Calculated properties

IrRh2Co9 (P-62m), +1.5% biaxial strain in the (0001) plane by PBE => lattice constant a 4.569 Å, lattice constant c 8.117 Å, density 10.51 g/cm³, mean distance to the nearest neighbour 2.502 Å, shortest distance from Rh to its first shell of neighbours 2.609 Å, longest distance from Rh to its first shell of neighbours 2.638 Å
MoReS4 (Pm), +1% biaxial strain in the (001) plane by PBE+D3(BJ) => lattice constant a 5.516 Å, lattice constant b 3.146 Å, lattice constant c 6.233 Å, density 6.592 g/cm³, mean distance to the nearest neighbour 2.388 Å, shortest distance from Mo to its first shell of neighbours 2.399 Å
Rb3CrBr6 (I4/mmm), at 4 GPa by PBEsol => lattice constant a 7.635 Å, lattice constant c 11.30 Å, density 3.971 g/cm³, mean distance to the nearest neighbour 2.637 Å, shortest distance from Rb to its first shell of neighbours 3.115 Å, longest distance from Rb to its first shell of neighbours 3.178 Å
Na3CrF6 (sodium hexafluorochromate(III)) (P21/c) by PBE+U => lattice constant a 5.567 Å, lattice constant b 5.800 Å, lattice constant c 9.761 Å, β of the conventional cell 124.3 °; vs measured: a = 5.46, b = 5.68 Å (X-ray diffraction, on the paper's own axes)
Hf3NbO8 (P-4m2), -1.6% biaxial strain in the (110) plane by r2SCAN => lattice constant a 3.544 Å, lattice constant c 10.11 Å, density 9.895 g/cm³, mean distance to the nearest neighbour 2.047 Å, shortest distance from Nb to its first shell of neighbours 2.034 Å, longest distance from Nb to its first shell of neighbours 2.034 Å
FeB-type titanium monoboride, -1% biaxial strain in the (001) plane by PBEsol => lattice constant a 6.000 Å, lattice constant b 3.004 Å, lattice constant c 4.547 Å, density 4.756 g/cm³, mean distance to the nearest neighbour 2.052 Å, shortest distance from Ti to its first shell of neighbours 2.314 Å; vs measured: TiB (Pnma): a = 6.12, b = 3.06, c = 4.56 Å (diffraction, on the paper's own axes); unstrained TiB (Pnma): density = 4.5 g/cm³
Y2Sc2AlIn3N8 (P2), -0.75% uniaxial strain along [001] by PBE => lattice constant a 5.659 Å, lattice constant b 6.655 Å, lattice constant c 5.639 Å, density 6.191 g/cm³, mean distance to the nearest neighbour 2.231 Å, shortest distance from Sc to its first shell of neighbours 2.213 Å
GeSi3C3Sn (P3m1) by rev-vdW-DF2 => lattice constant a 3.218 Å, lattice constant c 25.40 Å, density 4.544 g/cm³, mean distance to the nearest neighbour 2.002 Å, shortest distance from Sn to its first shell of neighbours 2.052 Å, longest distance from Sn to its first shell of neighbours 2.269 Å
Ba2TiSnO6 (Pmm2), +1.6% uniaxial strain along [001] by r2SCAN => lattice constant a 4.055 Å, lattice constant b 8.066 Å, lattice constant c 4.187 Å, density 6.514 g/cm³, mean distance to the nearest neighbour 2.140 Å, shortest distance from Ti to its first shell of neighbours 1.829 Å
β-nickel monoaluminide, +0.75% biaxial strain in the (111) plane by PBE => lattice constant a 2.903 Å, density 5.816 g/cm³, mean distance to the nearest neighbour 2.496 Å, shortest distance from Ni to its first shell of neighbours 2.496 Å, longest distance from Ni to its first shell of neighbours 2.520 Å, strain normal to the (111) plane -0.355 %; vs measured: unstrained NiAl (Pm-3m): a = 2.887 Å (298 K), density = 5.86 g/cm³
Y2VN2O2 (P-6m2), at 2.5 GPa by PBE => lattice constant a 3.313 Å, lattice constant c 9.516 Å, density 5.303 g/cm³, mean distance to the nearest neighbour 2.120 Å, mean distance from the V site to its 5 nearest neighbours 1.958 Å
Li2CuClBr2 (P3m1) by PBE+D3(BJ) => lattice constant a 3.744 Å, lattice constant c 8.993 Å, density 4.148 g/cm³, mean distance to the nearest neighbour 2.594 Å
VPtS2Se2 (P-3m1), +1.6% biaxial strain in the (0001) plane by PBE+D3(BJ) => lattice constant a 3.570 Å, lattice constant c 20.55 Å, density 6.853 g/cm³, mean distance to the nearest neighbour 2.450 Å, shortest distance from V to its first shell of neighbours 2.427 Å, longest distance from V to its first shell of neighbours 2.521 Å
Tm2MnC2 (P4/mbm) by PBE => lattice constant a 6.308 Å, lattice constant c 3.477 Å
GaAlO3 (R3c), -1% uniaxial strain along [0001] by PBE => lattice constant a 4.949 Å, lattice constant c 13.21 Å, density 5.143 g/cm³, mean distance to the nearest neighbour 1.900 Å, shortest distance from O to its first shell of neighbours 1.891 Å, longest distance from O to its first shell of neighbours 2.115 Å
Ni2NBr (P3m1), at 10 GPa by PBEsol => lattice constant a 3.168 Å, lattice constant c 5.890 Å, density 6.854 g/cm³, mean distance to the nearest neighbour 1.929 Å, shortest distance from N to its first shell of neighbours 1.732 Å, longest distance from N to its first shell of neighbours 1.833 Å
CoNiSi4 (P4/mmm), -1.5% uniaxial strain along [001] by PBE => lattice constant a 3.835 Å, lattice constant c 5.285 Å, density 4.912 g/cm³, mean distance to the nearest neighbour 2.321 Å, shortest distance from Ni to its first shell of neighbours 2.340 Å, longest distance from Ni to its first shell of neighbours 2.340 Å
Mg3FeB8 (Cmmm), +1% biaxial strain in the (001) plane by PBE => lattice constant a 6.814 Å, lattice constant b 10.61 Å, lattice constant c 3.022 Å, density 3.273 g/cm³, mean distance to the nearest neighbour 1.965 Å, shortest distance from B to its first shell of neighbours 1.717 Å
hexagonal lanthanum chloride by r2SCAN => lattice constant a 7.534 Å, lattice constant c 4.374 Å, density 3.788 g/cm³, mean distance to the nearest neighbour 2.954 Å; vs measured: a = 7.48, c = 4.38 Å (Y(OH)3 type), density = 3.86 g/cm³ (single crystal)
NiAgCu4Al2 (R3m), +0.8% uniaxial strain along [11-20] by PBEsol => lattice constant a 4.120 Å, lattice constant c 20.34 Å, density 7.853 g/cm³, mean distance to the nearest neighbour 2.479 Å, shortest distance from Ni to its first shell of neighbours 2.460 Å, longest distance from Ni to its first shell of neighbours 2.952 Å
NaMnF4 (P21/c), +3% biaxial strain in the (001) plane by PBE => lattice constant a 5.996 Å, lattice constant b 5.148 Å, lattice constant c 5.791 Å, density 3.028 g/cm³, mean distance to the nearest neighbour 1.942 Å, shortest distance from Mn to its first shell of neighbours 1.853 Å; vs measured: NaMnF4 (P21/c): a = 5.736, b = 4.892, c = 5.748 Å (single crystal, single-crystal X-ray diffraction, on the paper's own axes)
TaPt3Se8 (P2/m), +3.6% biaxial strain in the (100) plane by PBE+D3(BJ) => lattice constant a 5.125 Å, lattice constant b 3.824 Å, lattice constant c 13.12 Å, density 9.027 g/cm³, mean distance to the nearest neighbour 2.553 Å, shortest distance from Se to its first shell of neighbours 2.530 Å
cinnabar-type mercury selenide by PBE+D3(BJ) => lattice constant a 4.288 Å, lattice constant c 9.772 Å, density 8.949 g/cm³, mean distance to the nearest neighbour 2.552 Å; vs measured: HgSe (tiemannite, F-43m): density = 8.2 g/cm³
NaCl-type barium sulfide by r2SCAN => lattice constant a 6.443 Å, density 4.207 g/cm³, mean distance to the nearest neighbour 3.221 Å; vs measured: a = 6.37 Å (face-centered cubic), density = 4.2 g/cm³ (298 K)